When Sr$_{8}$PtSi$_{2}$O$_{14}$ [C2] is calculated with DFT-HSE06, the calculated E$_{g}$ is 4.04 eV. When Na2SrZnSb2 [Pmc21] is calculated with r²SCAN+rVV10, the electron effective mass along the a axis is 0.096 m0, the c-axis electron effective mass is 0.11 m0 and the electron m* (∥ b) is 0.17 m0. When matlockite-type lead fluoroiodide is calculated with r²SCAN+rVV10, the average Bader volume per Pb atom is 22.4 Å3, the average Bader volume per I atom is 43.1 Å3 and the average Bader volume per F atom is 13.4 Å3. When γ-aluminum hydride is calculated with DFT-r2SCAN, the ΔE$_{f}$ is -0.05 eV/atom. As measured, AlH3 (Pnnm) has a formation enthalpy of -7.1 kJ/mol (powder, DSC).